rock salt scandium mononitride in Fm3̄m by GGA-PBE => polycrystalline P-wave velocity 9.779 km/s, polycrystalline transverse sound velocity 6.052 km/s, Debye temperature Θ_D from the average sound velocity 879.5 K [experimental value: Debye temperature = 721 K]
CdMgTe2 in P3m1, +1.6% biaxial strain in the (0001) plane by GW (G0W0@PBEsol) => calculated E_g (direct) 2.058 eV
RbYAg8 in C2/m by GGA-PBEsol (remark: doubtful: it includes the strain energy of another functional's geometry) => E_f 0.1 eV per atom
rhombohedral AlGaO₃ in R3c, +3.6% (0001) biaxial strain by LDA => lattice parameter a 5.025 angstrom, unit-cell edge length c 12.80 angstrom, ρ_calc 5.151 g/cm³, average nearest-neighbor distance ⟨d_NN⟩ 1.912 angstrom, distance from gallium to the closest atom in its first coordination shell 1.940 angstrom, maximum distance from Ga to its first-shell neighbors 2.105 angstrom
YSbSe3 in Immm by MACE-MPA-0 (machine-learned potential) (remark: doubtful: it relaxed to a cell whose proportions differ from the given one's by over 8%) => E_f -0.8 eV per atom
trigonal Mg₄SSe₂Te in P3m1 by GGA-PBEsol => average volume per atom 27 Å3/atom
NiO in Fm-3m by GGA-PBE (remark: not the ground state; doubtful) => mean density of states in a window of roughly ±0.2 eV centred on E_F 0.562 states/eV per atom, DOS spin polarization near E_F 8.41 %, isotropic Young's modulus in the Voigt–Reuss–Hill (VRH) scheme 138.8 GPa, single-crystal elastic constant C11 224.6 GPa, single-crystal elastic constant C12 141.8 GPa, ν_VRH 0.363 [experimental value: Young's modulus = 231.9 GPa (single crystal, 298 K), C11 = 271 GPa (298 K, ultrasonic), C12 = 125 GPa, Poisson's ratio = 0.28 (single crystal, 298 K)]
Ag2I3 in R-3c, at 4 GPa by PET-MAD-S 1.6 (machine-learned potential) => average volume per atom 29 Å3/atom
ZnCdSeTe in Pmm2, +2% uniaxial strain along [010], other dimensions held by PBE+D4 => hole effective mass m_h* harmonically averaged over directions 0.148 m_e, energy relative to the unstrained structure 2.798 meV atom⁻¹, uniaxial normal stress (compression negative) 1.530 GPa
monoclinic In₂GaSc₃N₆ in Cm by PET-MAD-S 1.6 (machine-learned potential) (remark: without LO-TO splitting) => top zone-centre optical mode 670 cm^-1
monoclinic Pb₈SeTe₇ in C2/m, +0.8% uniaxial deformation along [010] by GGA-PBE (remark: doubtful) => hole effective mass m_h* harmonically averaged over directions 0.130 m_e
Gd2Au2GaBi in P-6m2 by PET-OMat-S (machine-learned potential) => lowest zone-center optical phonon frequency (negative if imaginary) -71.93 cm^-1
TiCr3N4 in Pm-3m by PET-OMat-S (machine-learned potential) => compression modulus 253 GPa
rhombohedral Ca₃YFeO₆ in R3̄c by r²SCAN => highest spin magnetic moment among all atomic sites 4.040 μ_B
tetragonal CaRuO₂S in P4/mmm, constrained to the SrRuO₂S lattice by r²SCAN => mean density of states in a window of roughly ±0.2 eV centred on E_F 0.727 states/eV per atom, DOS spin polarization near E_F 28.20 %
rhombohedral AuIn₂Sn₂Sb in R3m by r²SCAN => E_f 0.0 eV per atom
cubic perovskite cesium cadmium fluoride in Pm3̄m, +1% (001) biaxial strain by GGA-PBEsol => average volume per atom 18 Å3/atom
B2 CoFe in Pm-3m, +3% uniaxial strain along [111] by r²SCAN => mean density of states in a window of roughly ±0.2 eV centred on E_F 0.371 states/eV per atom, average Fermi velocity 6.063 10⁵ m/s, DOS spin polarization near E_F -31.33 %, highest spin magnetic moment among all atomic sites 3.011 μ_B [experimental value: unstrained CoFe (CuZn type, Pm-3m): ordered moment = 3 μB (for Fe, ordered state)]
monoclinic HfSnTi₂O₈ in P2 by r²SCAN (remark: doubtful: it includes the strain energy of another functional's geometry) => E_f -3.1 eV per atom
tetragonal Pb₂TiSnO₆ in P4/mmm, under 5 GPa by GGA-PBEsol (remark: doubtful) => electron effective mass 0.69 m_e
rhombohedral CuInF₄ in R3̄m by GGA-PBEsol (remark: doubtful) => mean density of states in a window of roughly ±0.2 eV centred on E_F 0.365 states/eV per atom, DOS spin polarization near E_F -71.86 %
hexagonal tin in P6₃/mmc by r²SCAN => average volume per atom 35 Å3/atom [experimental value: Sn (I41/amd): volume = 27.05 Å³/atom (diffraction)]
rhombohedral Pb₅C₄Ge in R3m by GGA-PBEsol => average volume per atom 21 Å3/atom
monoclinic Nb₂VN₃ in Cm, +3% uniaxial deformation along [001] by CHGNet 0.3.0 (machine-learned potential) => average volume per atom 10 Å3/atom
Li5TiP3 in C2/c by LDA => electron effective mass 0.58 m_e
HfTiNb2N4 in P2/m, +0.5% uniaxial strain along [001] by GGA-PBEsol => lattice parameter a 5.325 angstrom, b-axis length 3.076 angstrom, unit-cell edge length c 5.409 angstrom, ρ_calc 9.299 g/cm³, average nearest-neighbor distance ⟨d_NN⟩ 2.163 angstrom, distance from titanium to the closest atom in its first coordination shell 2.141 angstrom
orthorhombic Hf₃ZrO₈ in Pmm2, +1.2% (100) biaxial strain by GGA-PBE => electron effective mass 1.09 m_e
ZrSnN₂Cl₂, freestanding sheet, biaxially strained in plane by -2% by GGA-PBEsol => energy relative to the unstrained structure 10.12 meV atom⁻¹, average in-plane stress (tensile positive) -4.367 N/m
orthorhombic IrCo₂NiAl₄ in Pmmm, -0.75% (001) biaxial strain by GGA-PBE => mean density of states in a window of roughly ±0.2 eV centred on E_F 0.430 states/eV per atom, DOS spin polarization near E_F 16.23 %, highest spin magnetic moment among all atomic sites 0.351 μ_B
hcp cobalt in P6₃/mmc by GGA-PBEsol => lowest zone-center optical phonon frequency (negative if imaginary) 161.6 cm^-1
tetragonal Bi₂RuFeO₆ in P4/mmm by LDA => magnetic moment per atom 0.5 μB per atom
cubic vanadium monocarbide, under 15 GPa by LDA => average volume per atom 8 Å3/atom [experimental value: VC (Fm-3m) at ambient pressure: volume = 9.14 Å³/atom (diffraction)]